First-principles data

We ran PBEsol on PbSrSiGeO₆ (Pmmm) (biaxial ε∥ = +3%, (001) plane) and found that its atomic volume is 11 Å^3/atom.

When Na2MnCl4 (Pbam) is measured, the volume is 22.66 Å³/atom (diffraction). We ran PBE on Na2MnCl4 (Pbam) (no spin) and found that its atomic volume is 21 Å^3/atom.